First-principles data

r²SCAN+rVV10 predicts that Pd2NaRb3As2 (space group Pm, no. 6) has a volume of 28.9 Å3/atom. r2SCAN predicts that InTaO4 (space group Cmmm) has a volume of 12.3 Å3/atom. In experiments on InTaO4 (P2/c), the volume is 11.98 Å³/atom (diffraction). r²SCAN+rVV10 predicts that C22H28Br2N4O2PdS2 (space group P-1) has a volume of 10.1 Å3/atom. r2SCAN gives GaZn2AuSr (space group I4mm, no. 107) a volume of 20.7 Å3/atom. r2SCAN predicts that Zn11GaSn (space group C2/m) has a volume of 15.9 Å3/atom. r2SCAN predicts that ScCo2Ge (space group Fm-3m) has a volume of 13.2 Å3/atom. r²SCAN+rVV10 gives BN2H7 (space group Pbcn) a volume of 7.3 Å3/atom. As measured, BN2H7 (Pbcn) has a volume of 7.82 Å³/atom (95 K, diffraction). r2SCAN predicts that CrV3Hf2 (space group R-3m, no. 166) has a volume of 16.4 Å3/atom.